CdP4 (P21/c): calculated and measured properties

Density: calculated: PBE 3.72 g/cm³; PBEsol 3.91 g/cm³; HSE06 3.8 g/cm³; r2SCAN 3.79 g/cm³; r²SCAN+rVV10 3.85 g/cm³ | measured: 3.9 g/cm³ (monoclinic)
Volume: calculated: r2SCAN 20.69 Å³/atom; MS2 20.41 Å³/atom; BLYP 22.75 Å³/atom; LDA 19.54 Å³/atom; PBE0 20.62 Å³/atom; optB86b-vdW 20.57 Å³/atom; PBE 21.1 Å³/atom; AM05 20.18 Å³/atom; HSE06+D3 19.66 Å³/atom; PBEsol 20.07 Å³/atom; HSEsol 20.03 Å³/atom; PET-MAD-S 1.6 (machine-learned potential) 20.72 Å³/atom; HSE06 20.66 Å³/atom; B3LYP 21.88 Å³/atom | measured: 20.67 Å³/atom (diffraction)
Band gap: calculated: DD-RSH-CAM with spin-orbit coupling, on the r²SCAN structure 0.99 eV; vdW-DF2 0.58 eV; PBE0 1.65 eV; HISS, on the r²SCAN structure 1.27 eV; PBEsol-1/2, on the r²SCAN structure 0.65 eV; DD-r²SCANH with spin-orbit coupling, on the r²SCAN structure 1.02 eV; QSGW with the vertex, on the r²SCAN structure 1.09 eV; r²SCAN-L 0.57 eV; LDA 0.06 eV; HSE06 1.03 eV; r²SCAN with spin-orbit coupling, on the r²SCAN structure 0.62 eV; G0W0@r²SCAN, plus r²SCAN's shift by spin-orbit coupling, on the r²SCAN structure 1.05 eV; r2SCAN 0.62 eV; HLE16 1.25 eV | measured: 0.91 eV; 1.0 eV (optical gap, monoclinic, polycrystal, 300 K, optical absorption edge); 1.15 eV (monoclinic, polycrystal, thermal gap from electrical measurements, resistivity and Hall constant)